DFT results

| formula | space group | system | functional | result | lab value |
|---|---|---|---|---|---|
| LiCu2P2 | #139 | - | r2SCAN meta-GGA | density of states N(E) averaged over approximately E_F ± 0.2 eV 0.185 states/eV per atom; isotropically averaged Drude plasma energy 4.903 eV; Drude ħω_p (ab-plane component) 4.840 eV; Drude plasma energy ħω_p along the c axis 5.027 eV; direction-averaged ρλ 17.21 10⁻¹⁶ Ω m²; resistivity–mean free path product in the basal plane 17.57 10⁻¹⁶ Ω m² | - |
| MoCu | #123 | at the lattice parameters of AuCu | DFT (PBEsol) | resistivity–mean free path product in the basal plane 6.110 10⁻¹⁶ Ω m²; c-axis resistivity–mean free path product 12.39 10⁻¹⁶ Ω m² | - |
| wurtzite boron arsenide | - | - | HSE06@PBE | theoretical minimum vertical band gap 2.981 eV | BAs (zinc blende, F-43m): smallest direct gap = 4.12 eV (300 K, spectroscopic ellipsometry) |
| hcp Re | P63/mmc | -1.5% biaxial strain in the (10-10) plane | DFT (PBEsol) | c lattice constant 4.376 angstrom; ρ 21.62 g cm⁻³; nearest-neighbor distance averaged over all atoms 2.702 angstrom; minimum first-shell distance around Re 2.702 angstrom; distance from Re to its farthest first-shell neighbor 2.767 angstrom; strain perpendicular to the (10-10) plane 1.279 % | unstrained Re (P63/mmc): density = 21.02 g/cm³ (at STP); unstrained Re (hcp, P63/mmc): a = 2.76, c = 4.46 Å (298 K) |
| HgF2 | Fm-3m | on the lattice of CdF2 | HSE06@PBE | theoretical VBM–CBM gap 3.0 eV | - |
| B2 ruthenium aluminide | #221 | under 3 GPa | WC+SOC | density of states N(E) averaged over approximately E_F ± 0.2 eV 0.749 states/eV per atom; ⟨v_F⟩ 5.717 10⁵ m/s | - |
| Cu3Au-type HfIr3 | - | (001) biaxial strain, ε = +2.4% | DFT-LDA | resistivity–mean free path product in the basal plane 8.107 10⁻¹⁶ Ω m²; c-axis resistivity–mean free path product 7.203 10⁻¹⁶ Ω m²; total energy per atom referenced to zero strain 22.73 meV per atom; ⟨σ_∥⟩ (tension positive) 10.26 GPa | - |
| La4SbP3 | #221 | - | DFT (PBEsol) | incompressibility 71 GPa | - |
| C54 TiSi2 | Fddd | at 8 GPa | DFT (PBEsol) | Debye temperature from elastic constants 771.1 K | TiSi2 (Fddd) at ambient pressure: Debye temperature = 662 K (single crystal, calorimetric, T^3 term of the specific heat) |
| Sc4C3 | #166 | - | PET-OMat-S+D3(BJ) (machine-learned potential) | enthalpy of formation -0.4 eV atom⁻¹ | - |
| gallium(III) phosphide | - | under 2 GPa | B3LYP | theoretical VBM–CBM gap 2.8 eV | GaP (zinc blende, F-43m) at ambient pressure: band gap = 2.34 eV (10 K) |
| ScInN2 | #123 | - | DFT (PBEsol) | enthalpy of formation -0.9 eV atom⁻¹ | - |